Simulation summary

ordered In0.75Ga0.25N (P3m1) by r2SCAN -> cell volume per atom 14.5 Å³ per atom
NiSiBr6 (P4/mmm) by rev-vdW-DF2 -> cell volume per atom 30.7 Å³ per atom
CaCu5-type Pt5Nd, -1% uniaxial strain along [0001] by SevenNet-l3i5 (machine-learned potential) -> cell volume per atom 18.8 Å³ per atom; vs expt.: unstrained Pt5Nd (P6/mmm): volume = 18.12 Å³/atom (diffraction)
SnSiO4 (Pmmm), at 20 GPa by PBEsol -> cell volume per atom 9.4 Å³ per atom
TaVSi4 (P2), +1% biaxial strain in the (001) plane by PET-MAD-S 1.6 (machine-learned potential) -> cell volume per atom 13.6 Å³ per atom
ZrSc2BaO6 (R32) by PBE -> cell volume per atom 13.6 Å³ per atom
CaTiCl5 (C2/c), +1.5% uniaxial strain along [001] by PET-OMat-S (machine-learned potential) -> cell volume per atom 27.6 Å³ per atom
lanthanum aluminum oxide (I4/mcm) by SevenNet-l3i5 (machine-learned potential) -> cell volume per atom 11.1 Å³ per atom; vs expt.: LaAlO3 (Pm-3m): volume = 11.08 Å³/atom (diffraction)
ordered Cd0.2Zn0.8Te (I-4m2) by MACE-MPA-0 (machine-learned potential) -> cell volume per atom 31.1 Å³ per atom
Ti3CoNaO8 (Cm) by PBE+U -> cell volume per atom 11.4 Å³ per atom
silver orthothioarsenite (R3c) by r2SCAN -> cell volume per atom 21.7 Å³ per atom; vs expt.: volume = 20.85 Å³/atom (63 K, diffraction)
MoFeBa2Se6 (I4/m) by PET-OMat-S (machine-learned potential) -> cell volume per atom 26.0 Å³ per atom
wurtzite indium(III) arsenide (P6_3mc) by r2SCAN -> cell volume per atom 28.3 Å³ per atom; vs expt.: InAs (F-43m): volume = 27.79 Å³/atom (diffraction)
NbZrCN (P4/mmm), +1.2% biaxial strain in the (001) plane by PET-OMat-S (machine-learned potential) -> cell volume per atom 12.0 Å³ per atom
ordered Hf0.5Ti0.5IrSi2 (Pm), at 3 GPa by PBEsol -> cell volume per atom 14.3 Å³ per atom
GeHfO3 (Pm-3m) by PBE -> cell volume per atom 13.9 Å³ per atom
GaInNSb (Cm) by PET-MAD-S 1.6 (machine-learned potential) -> cell volume per atom 20.2 Å³ per atom
Ag3W4 (Fmm2), -4.5% uniaxial strain along [001] by EAM (force field) -> cell volume per atom 16.5 Å³ per atom
orthorhombic tridymite (silicon dioxide) (C222_1), -0.75% uniaxial strain along [100] by PET-OMAD-S (machine-learned potential) -> cell volume per atom 15.2 Å³ per atom; vs expt.: unstrained SiO2 (C2221): volume = 15.08 Å³/atom (diffraction)
Hg6SeTe5 (Cm) by Stillinger-Weber (force field) -> cell volume per atom 32.7 Å³ per atom
Fe2Mn (P-3m1), -1.5% biaxial strain in the (10-10) plane by PBE -> cell volume per atom 11.1 Å³ per atom
Fe2CaS4 (I4_1/amd), at 3 GPa by PBE -> cell volume per atom 17.4 Å³ per atom
Sr11Co2Si10 (C2/m) by PBE -> cell volume per atom 26.5 Å³ per atom
InSbSe2Te (R3m) by PET-MAD-S 1.6+D3(BJ) (machine-learned potential) -> cell volume per atom 27.5 Å³ per atom
MgGaAlO4 (Imma), -1% biaxial strain in the (001) plane by PET-OMAD-S (machine-learned potential) -> cell volume per atom 9.9 Å³ per atom
RuZrSr2O6 (I4/m), +4.5% biaxial strain in the (001) plane by MACE-MPA-0 (machine-learned potential) -> cell volume per atom 14.3 Å³ per atom
C14 Al2Hf, +2% biaxial strain in the (0001) plane by PBEsol -> cell volume per atom 17.5 Å³ per atom
PbBaPBr (Pmm2) by r2SCAN -> cell volume per atom 44.7 Å³ per atom
YCl3 (P63/m), -0.8% uniaxial strain along [0001] by PBEsol -> cell volume per atom 23.0 Å³ per atom; vs expt.: unstrained YCl3 (C2/m): volume = 31.05 Å³/atom (diffraction)
Zn3Ni2Si (Fd-3m), at 3 GPa by MACE-MPA-0 (machine-learned potential) -> cell volume per atom 12.6 Å³ per atom
ordered GaP0.4As0.6 (R3m), -4.5% biaxial strain in the (0001) plane by PBEsol -> cell volume per atom 20.1 Å³ per atom
ordered Sc0.8In0.2N (Immm), -1.5% biaxial strain in the (001) plane by PBEsol -> cell volume per atom 11.2 Å³ per atom